Computed values

According to GGA-PBEsol, MnCo [#187] (uniaxial ε_[0001] = +3%, ε$_⊥$ = 0) has a frequency of the lowest Γ-point optical mode (negative values denote imaginary frequencies) of 206.0 cm-1.

According to HSE, Cd$_2$TiSnO$_6$ [#146] (+2% equibiaxial strain in (0001)) has a calculated electronic band gap of 3.58 eV.

At the GGA-PBEsol level, PtPd$_2$NiSi$_4$ [#6] shows an E$_{form}$ of -0.64 eV/atom.

At the GGA-PBEsol level, FeCo2Pt [Pmm2] (+2.4% uniaxial strain along [010]) shows a V/N of 12.1 A^3/atom.

According to GGA-PBEsol, AgPd$_6$AuSn$_4$ [#12] has an E$_{form}$ of -0.45 eV/atom.

According to MACE-MPA-0 (machine-learned potential), NbZrO$_4$ [#125] has a frequency of the lowest Γ-point optical mode (negative values denote imaginary frequencies) of 64.87 cm-1.

Experimentally, AlCl3 (C2/m) has a = 5.914, b = 10.234, c = 6.148 Å (diffraction structure refinement, on the paper's own axes). Experimentally, AlCl3 (monoclinic, C2/m) at ambient pressure has a density of 2.48 g/cm³ (calculated from crystal structure). At the PBE+D3(BJ) level, aluminium trichloride [#12] (at a pressure of 2 GPa) shows a cell parameter a of 5.843 Å, a unit cell dimension b of 10.11 Å, a lattice constant c of 5.905 Å, a density of 2.684 g/cm^3, a mean nearest-neighbour (NN) spacing of 2.313 Å and a smallest first-neighbour distance of aluminum of 2.312 Å.

In experiments on unstrained AlAs (F-43m), the band gap is 2.16 eV (approximate). According to PBE0@PBE, zinc-blende aluminium arsenide [#216] (-0.8% equibiaxial strain in (110)) has a calculated electronic band gap of 2.64 eV.

As measured, BaSrTi2O6 (alloy, Pm-3m) has a band gap of 3.46 eV (film, optical absorption edge). According to HSE, BST 50/50 [#38] (+2.4% equibiaxial strain in (001)) has a calculated electronic band gap of 3.50 eV.

At the MACE-MPA-0 (machine-learned potential) level, KPbAs [#194] shows an elastic stiffness c11 of 36.14 GPa, an elastic stiffness c12 of 44.76 GPa, an elastic stiffness c13 of 8.13 GPa, an elastic stiffness c33 of 26.03 GPa and an elastic stiffness c44 of 6.65 GPa.

At the PBE+D3(BJ) level, CuSnO$_2$ [#99] (-1.2% equibiaxial strain in (001)) shows a cell parameter a of 3.784 Å, a mean nearest-neighbour (NN) spacing of 2.010 Å, a smallest first-neighbour distance of oxygen of 1.929 Å and a distance from O to its farthest first-shell neighbor of 1.929 Å.

At the GGA-PBE level, TaCrC$_2$ [#187] (at a pressure of 10 GPa) shows a cell parameter a of 3.527 Å, a lattice constant c of 4.179 Å, a density of 9.476 g/cm^3, a mean nearest-neighbour (NN) spacing of 2.037 Å, a smallest first-neighbour distance of tantalum of 2.037 Å and a distance from Ta to its farthest first-shell neighbor of 2.089 Å.

At the LDA (VWN) level, ordered Hf$_{0.5}$Zr$_{0.5}$S$_2$ [#164] shows a directionally averaged hole effective mass (harmonic mean) of 0.597 m_0.

According to GGA-PBEsol, NaCuLu$_2$O$_4$ [#119] (remark: doubtful) has a lattice constant c of 10.30 Å.

At the GGA-PBEsol level, ordered Na$_{0.4}$Li$_{0.6}$F [#139] (-3% equibiaxial strain in (001)) (remark: doubtful) shows a directionally averaged hole effective mass (harmonic mean) of 2.835 m_0.

According to PW91, NaBiTe2 [R-3m] has a V/N of 33.7 A^3/atom.

According to r²SCAN, ordered In$_{0.5}$Ga$_{0.5}$Sb [#123] has a DOS within ~0.2 eV of E$_F$ of 0.455 states/eV per atom and a Fermi-surface average of v$_F$ of 9.613 10⁵ m/s.

At the DFT-LDA level, AlB$_5$N$_4$P$_2$ [#38] (remark: doubtful: it includes the strain energy of another functional's geometry) shows an E$_{form}$ of -0.34 eV/atom.

According to SevenNet-l3i5 (machine-learned potential), TaRePb2Si2 [C2/m] has a V/N of 18.2 A^3/atom.

According to GGA-PBEsol, sodium bismuth disulfide [#166] has an electron effective mass m* of 0.23 m_0.

According to GW (G₀W₀@PBE), ordered MoS$_{0.5}$Te$_{1.5}$ [#156] (+1% equibiaxial strain in (0001)) has a calculated electronic band gap of 0.49 eV.

According to GGA-PBEsol, ZrPt$_3$Si$_4$ [#6] (-3% equibiaxial strain in (001)) has a DOS within ~0.2 eV of E$_F$ of 0.520 states/eV per atom, an energy difference ΔE with respect to the unstrained lattice of 16.19 meV atom⁻¹ and a mean in-plane stress σ$_∥$ (positive = tensile) of -5.671 GPa.

According to GGA-PBEsol, BaPbHf2O6 [P4/mmm] (-4.5% biaxial strain in the (001) plane, other dimensions held) has a frequency of the lowest Γ-point optical mode (negative values denote imaginary frequencies) of -118.0 cm-1.

According to GGA-PBEsol, Pt2Ge [P63/mmc] (remark: doubtful) has an E$_{form}$ of -0.24 eV/atom.